{"formula": "olivine LiFePO4", "xc": "DFT (LDA)", "remark": "doubtful: it includes the strain energy of another functional's geometry", "formation energy from the elements [eV atom⁻¹]": -2.2, "observed": "formation enthalpy -1616 kJ/mol (high-temperature drop calorimetry)"}
{"formula": "RuVO3", "sg": "R3c", "xc": "DFT-PBE", "formation energy from the elements [eV atom⁻¹]": -1.6}
{"formula": "theta-CuGa2", "case": "-0.75% biaxial strain in the (001) plane", "xc": "MACE-MPA-0 (machine-learned potential)", "remark": "without LO-TO splitting", "maximum zone-center phonon frequency (no LO-TO splitting) [cm-1]": 198}
{"formula": "Rb2KBiF6", "sg": "Fm-3m", "xc": "DFT (LDA)", "mean atomic volume [Å3/atom]": 20, "observed": "volume 20.56 Å³/atom (diffraction)"}